DFT results

Calculations on Heusler Ni2MnSn (Fm-3m) with r2SCAN yield a modulus of elasticity in shear of 46 GPa and a modulus of elasticity of 126 GPa. Calculations on orthorhombic ErCrO3 with PBE yield a modulus of elasticity in shear of 96 GPa and a modulus of elasticity of 247 GPa. With r2SCAN, we obtain for potassium palladium carbide (K2PdC2) (P-3m1, #164) a modulus of elasticity in shear of 16 GPa and a modulus of elasticity of 42 GPa. Calculations on Mg2SiO4 (Fd-3m, #227) with r2SCAN yield a modulus of elasticity in shear of 128.8 GPa and a modulus of elasticity of 316 GPa. As measured, it has a shear modulus of 119 GPa (single crystal, Brillouin scattering). As measured, Mg2SiO4 (forsterite, Pnma) has a Young's modulus of 201.39 GPa.